DFT results

Crystal, Symmetry, Case, Functional, Remark, Result, expt.
(100) GaIn2As3 surface, I-4m2, film thickness 6.3 Å, HSE03, -, calculated Eg 0.64 eV, -
Ni4Ti4GeSi3, Pm, "Ag_Ni defect (site 1 of 4), 12.5% Ag substitution", DFT (PBE), "doubtful: the average over energy may be far from the value at the Fermi level itself, and can even change the other way", DOS within ~0.4 eV of EF 0.542 states/eV per atom, -
tetragonal scheelite bismuth orthovanadate, -, "neutral vanadium self-interstitial, simulation box of 24 atoms", DFT-LDA, -, total magnetic moment per cell 3 Bohr magnetons; maximum site-projected spin moment 1.050 Bohr magnetons, -
(110) Ru2CrLi surface, Fm-3m, film thickness 6.2 Å, DFT-LDA, doubtful, work function Φ 4.20 eV, -
Mo3Si5C8, P3m1, "N_C defect (site 4 of 8), 4.17% N substitution", r2SCAN meta-GGA, -, DOS within ~0.4 eV of EF 0.377 states/eV per atom, -
Pt2GeSi, Pmn2_1, -, SevenNet-0 (machine-learned potential), -, lowest Γ-point phonon frequency excluding acoustic modes (imaginary reported as negative) 11.84 cm⁻¹, -
SnSiO4, Pmn21, "(100) surface, 8.9 Å film", DFT (PBE), -, electron affinity χ 5.77 eV, -
θ-Al2O3, C2/m, "(100) surface, 11.6 Å film", HSE06@PBE, -, "calculated direct gap Eg,dir 6.147 eV", bulk Al2O3 (R-3c): band gap 9.0 eV
ReW2S6, Cm, -, PBE+D3(BJ), -, E_f -0.75 eV/atom, -
La2TeI2, R-3m, -, PET-OMat-S (machine-learned potential), doubtful: it includes the strain energy of another functional's geometry, E_f -1.59 eV/atom, -
B8As3PSb4, I-4m2, -, DFT (PBEsol), -, cell volume per atom 15.4 Å³ per atom, -
Al2SeS, P6_3mc, "ultrathin sheet, 3-layer slab", optB88-vdW, -, electron band mass 0.50 m_e, -